Simulation summary

Calculations on CuWO<sub>3</sub>F<sub>2</sub> (Cc) with DFT-r2SCAN yield a largest atomic magnetic moment of 0.74 μB, a magnetic polarization J of 0.00 T and an E(lowest non-FM order) − E(FM) of -6 meV per magnetic atom.

With r2SCAN+U, we obtain for GaMoO3 (R32) a largest atomic magnetic moment of 1.70 μB and a magnetic polarization J of 0.00 T.

With DFT-r2SCAN, we obtain for CuMg<sub>3</sub>Ni<sub>3</sub>O<sub>8</sub> (P-1) (remark: the magnetic order is undecided) a largest atomic magnetic moment of 1.65 μB, a magnetic polarization J of 0.24 T, a magnitude of the spin polarisation P at the Fermi energy of 70 % and an E(lowest non-FM order) − E(FM) of 1 meV per magnetic atom.

Calculations on manganese hexafluorosilicate (P312) with r2SCAN+U yield a largest atomic magnetic moment of 4.31 μB, a magnetic polarization J of 0.00 T and an E(lowest non-FM order) − E(FM) of -0.6 meV per magnetic atom.

With DFT-HSE06, we obtain for LiFeSi<sub>2</sub>O<sub>6</sub> pyroxene (C2/c) a largest atomic magnetic moment of 4.00 μB and a magnetic polarization J of 0.00 T.

Calculations on Mn<sub>8</sub>Al<sub>9</sub>Si<sub>7</sub> (P4mm) with DFT-r2SCAN (remark: the magnetic order is undecided) yield a largest atomic magnetic moment of 1.25 μB, a magnetic polarization J of 0.04 T, a magnitude of the spin polarisation P at the Fermi energy of 61 % and an E(lowest non-FM order) − E(FM) of 0.0 meV per magnetic atom.

With DFT-r2SCAN, we obtain for URuSb (P-62m) a largest atomic magnetic moment of 2.19 μB, a magnetic polarization J of 0.41 T, a magnitude of the spin polarisation P at the Fermi energy of 70 % and an E(lowest non-FM order) − E(FM) of 7 meV per magnetic atom.

Calculations on SrCuOCl<sub>2</sub> (C2/c) with DFT-r2SCAN yield a largest atomic magnetic moment of 0.59 μB, a magnetic polarization J of 0.00 T and an E(lowest non-FM order) − E(FM) of -1.1 meV per magnetic atom.

Experimentally, Rh2CoSb (I4/mmm) has an ordered moment of 1.95 μB (single crystal, for Co, 25 K, XMCD sum rules) and a saturation moment per atom of 0.65 μB (tetragonal D0_22 Heusler, single crystal, 2 K, magnetometry). Calculations on Rh<sub>2</sub>CoSb (I4/mmm) with DFT-PBE yield a largest atomic magnetic moment of 1.69 μB, a magnetic polarization J of 0.41 T, a magnitude of the spin polarisation P at the Fermi energy of 4 % and an E(lowest non-FM order) − E(FM) of 67 meV per magnetic atom.

With r2SCAN+U, we obtain for CaMnO<sub>2</sub> (C2/c) a largest atomic magnetic moment of 4.25 μB, a magnetic polarization J of 0.00 T and an E(lowest non-FM order) − E(FM) of -22 meV per magnetic atom.

With r2SCAN+U, we obtain for MgMn(HF2)2F2 (P21/c) (remark: the magnetic order is undecided) a largest atomic magnetic moment of 4.11 μB, a magnetic polarization J of 0.00 T and an E(lowest non-FM order) − E(FM) of 0.0 meV per magnetic atom.

Calculations on Mn<sub>3</sub>Fe<sub>4</sub>Pd<sub>8</sub>Al<sub>9</sub> (P4/mmm) with DFT-r2SCAN yield a largest atomic magnetic moment of 4.19 μB, a magnetic polarization J of 0.17 T, a magnitude of the spin polarisation P at the Fermi energy of 9 % and an E(lowest non-FM order) − E(FM) of -89 meV per magnetic atom.

With DFT-r2SCAN, we obtain for Mn5Cl6 (P-31m) a largest atomic magnetic moment of 4.72 μB, a magnetic polarization J of 0.16 T and an E(lowest non-FM order) − E(FM) of -115 meV per magnetic atom.

Calculations on KAg<sub>2</sub>F<sub>6</sub> (P4/m) with DFT-r2SCAN yield a largest atomic magnetic moment of 0.23 μB, a magnetic polarization J of 0.00 T and a magnitude of the spin polarisation P at the Fermi energy of 12 %.

Calculations on EuBi(BO<sub>3</sub>)<sub>2</sub> (R-3) with r2SCAN+rVV10 (remark: the magnetic order is undecided) yield a largest atomic magnetic moment of 6.00 μB, a magnetic polarization J of 0.55 T and an E(lowest non-FM order) − E(FM) of 0.0 meV per magnetic atom.

With BEEF-vdW, we obtain for Mn2MoAl (Fm-3m) a largest atomic magnetic moment of 0.70 μB, a magnetic polarization J of 0.24 T, a magnitude of the spin polarisation P at the Fermi energy of 90 % and an E(lowest non-FM order) − E(FM) of 30 meV per magnetic atom.